Computed values

Within DFT-PBE, the (101̄0) surface of BaCu (P6₃/mmc) (film thickness 3.9 Å) is found to have a vacuum work function of 2.62 eV. Experimentally, BaCu (P63/mmc) has a work function of 2.5 eV. The (100) surface of WVO₄ (Cmmm) (film thickness 6.6 Å) was studied in DFT-PBE, where its vacuum work function equals 4.61 eV. Within DFT-PBE, the (110) surface of CsCl-type rhodium aluminide (film thickness 4.2 Å) is found to have a vacuum work function of 4.76 eV. Within DFT-PBEsol, the (11-20) surface of θ-TaN (P-6m2) (8.8 Å film) is found to have a vacuum work function of 4.52 eV. As measured, TaN (phase not stated) has a work function of 4.3 eV (film, approximate, gate metal). Within DFT-PBEsol, an As(S) center (next to 2 Mo and 1 Nb) in a sheet of NbMoS₄ (doped with 6.25% arsenic) (remark: doubtful) is found to have a vacuum work function of 6.00 eV. The (100) surface of SrAg₂Sn₂ (I4/mmm) (film thickness 9.2 Å) was studied in DFT (LDA), where its vacuum work function equals 4.17 eV. A v(Ti) (q = 0) center in a sheet of HfTi₂Se₆ (36 atoms per supercell) was studied in DFT-PBEsol, where its vacuum work function equals 5.88 eV. Within PW91, a sheet of TiSnS2TeSe (remark: doubtful) is found to have a vacuum work function of 5.68 eV. The (100) surface of Nb₃Ga₂ (P4/mbm) (film thickness 10.4 Å) was studied in DFT-PBEsol, where its vacuum work function equals 4.31 eV. The (101) surface of CsMn₂P₂ (I4/mmm) (film thickness 11.1 Å) was studied in DFT-PBE, where its vacuum work function equals 3.69 eV. The (111) surface of CaF2-type cobalt disilicide (film thickness 6.2 Å) was studied in DFT-PBE, where its vacuum work function equals 5.11 eV. Experiment gives CoSi2 (Fm-3m) a work function of 4.62 eV (polycrystal). The (100) surface of orthorhombic Ag₃Sn (film thickness 7.3 Å) was studied in DFT-PBE, where its vacuum work function equals 4.37 eV.